DFT results

compound & symmetry & case & functional & remark & cell volume per atom [A^3/atom] & experiment \\
\hline
SnZnAs$_2$ & R3m & - & SevenNet-l3i5 (machine-learned potential) & - & 26.3 & SnZnAs2 (I-42d): volume 25.04 Å³/atom (diffraction) \\
NbHf$_3$O$_8$ & Amm2 & - & WC & - & 10.8 & - \\
Pb$_2$SeTe & R-3m & - & PET-MAD-S 1.6 (machine-learned potential) & - & 32.4 & - \\
TiHfO$_4$ & Pmn2$_1$ & P = 4 GPa & PET-MAD-S 1.6 (machine-learned potential) & - & 11.3 & - \\
Hg4SSe2Te & Pm & - & PET-MAD-S 1.6 (machine-learned potential) & - & 30.2 & - \\
WZrHf$_2$N$_4$ & Cmmm & - & DFT (PBEsol) & - & 11.1 & - \\
Fe2OSe & P4/mmm & - & DFT-LDA & not the ground state & 12.3 & - \\
CuIr & R-3m & relaxed from C2/m & RPBE & - & 13.7 & - \\
Mg14AlGa & Amm2 & - & DFT (PBEsol) & - & 21.5 & - \\
Na3ScI6 & Fm-3m & at 3 GPa & PET-MAD-S 1.6 (machine-learned potential) & - & 35.9 & - \\
Sn$_6$In$_3$PdAu$_2$ & Cm & (100) biaxial strain, ε = +1.5% & PET-OMAD-S (machine-learned potential) & - & 25.0 & - \\
Th$_2$AsPTe$_2$ & P-4m2 & - & DFT (PBEsol) & - & 26.0 & - \\